DFT results

DFT-PBE predicts that Ti2Pt2GeSi (R3m, rhombohedral) has a computed largest gap near EF of 0.901 eV and a computed occupied-unoccupied gap of 0.901 eV.
DFT-r2SCAN gives the TiNbO4 (010) surface (Pnc2, orthorhombic) (t_film = 4.7 Å) an average DOS within approximately ±0.2 eV of the Fermi level of 0.293 states/eV per atom, a spin polarization near EF of 80.57 % and a maximum site-projected spin moment of 0.572 Bohr magnetons.
As measured, bulk CrSi2 (hexagonal C40, P6222) has a band gap of 0.4 eV (quoted from earlier experiments). rSCAN gives the CrSi2 (0001) surface (P6422, hexagonal) (t_film = 12.6 Å) (remark: doubtful) a computed bandgap of 0.00 eV.
PBEsol+D3 predicts that the trigonal Te (0001) surface (P3121, trigonal) (t_film = 10.0 Å) (remark: doubtful: it includes the strain energy of another functional's geometry) has an E_surf of 0.76 J/m².
rev-vdW-DF2 predicts that WMoSeTeS2 (P3m1, trigonal) has a mass per unit volume of 7.553 g/cm³, a mean nearest-neighbour distance of 2.495 Å, a lattice parameter a of 3.289 Å, a c lattice constant of 12.92 Å, an average distance between Te and its 3 nearest neighbours of 2.714 Å and an average distance between S and its 3 nearest neighbours of 2.426 Å.
DFT-PBE predicts that the chalcopyrite AgGaS2 (110) surface (t_film = 10.2 Å) has a mean nearest-neighbour distance of 2.329 Å, an extent of the slab's atomic coordinates along the surface normal of 9.218 Å and a shortest interatomic distance of 2.185 Å.
DFT-r2SCAN gives Co5Ge2Si3 (C2/m, monoclinic) an average DOS within approximately ±0.2 eV of the Fermi level of 0.335 states/eV per atom, a spin polarization near EF of -3.55 % and a maximum site-projected spin moment of 0.928 Bohr magnetons.
DFT-r2SCAN gives Ba2SbVO6 (P4/mmm, tetragonal) an average DOS within approximately ±0.4 eV of the Fermi level of 0.261 states/eV per atom, a spin polarization near EF of 82.26 % and a maximum site-projected spin moment of 1.272 Bohr magnetons.
revPBE gives GeSi2N4 (P21/m, monoclinic) (remark: doubtful: it includes the strain energy of another functional's geometry) an E_form of -0.51 eV/atom.
PBE+D3(BJ) predicts that the point defect Cl_{Se} in NbSSe (P-3m1, trigonal) (sublattice concentration 1/8) has a lattice parameter a of 3.350 Å, a c lattice constant of 12.27 Å, a doped-site bond distance d_avg, averaged over the 3 nearest neighbours of 2.565 Å and a relative change in mean atomic volume of -0.079 %.
DFT-r2SCAN gives a nanosheet of Pt2Pd2Se4Te3S an E_form of -0.27 eV/atom.
Measurements on PbSe (Fm-3m) find an electron affinity of 4.2 eV. RPBE gives the (001) surface of clausthalite (PbSe) (t_film = 12.2 Å) an EA of 3.27 eV.